Computed values

compound; space group; functional; result; measured
KNaBe2F6; C2/c; r2SCAN; K0 45 GPa; -
trigonal NaLiThN2; P-3m1; r2SCAN; formation energy -1.03 eV atom⁻¹; -
hexagonal YRu3B2; P6/mmm; PBE; V/N 13.2 Å^3/atom; volume = 13.13 Å³/atom (diffraction)
rhombohedral NaBC; R3m; HSE06; calculated band gap 0.86 eV; -